Direct gap: calculated and measured

1T-ZrSe2 (P-3m1)
- calculated, GW (G0W0 from r²SCAN): 2.02 eV
- calculated, LDA: 0.97 eV
- calculated, HSE06: 1.80 eV
- lab: 1.61 eV (smallest direct gap)

CsBaAsS4 (Pnma)
- calculated, r²SCAN+rVV10: 1.98 eV
- calculated, HSE06: 2.75 eV
- lab: 2.97 eV (smallest direct gap, orthorhombic, TlEuPS4 type, powder, 300 K, UV-vis diffuse reflectance)

SnSe2 (P-3m1)
- calculated, PBE: 1.08 eV
- calculated, HSE06: 1.86 eV
- lab: 1.97 eV (smallest direct gap, CdI2 type, single crystal, 77 K, allowed direct transitions, optical absorption edge)
- lab: 1.62 eV (smallest direct gap, optical measurement)

PbO (P4/nmm)
- calculated, PBE: 1.91 eV
- calculated, PBEsol: 2.02 eV
- calculated, r²SCAN: 2.53 eV
- lab: 2.84 eV (smallest direct gap, 300 K, optical absorption)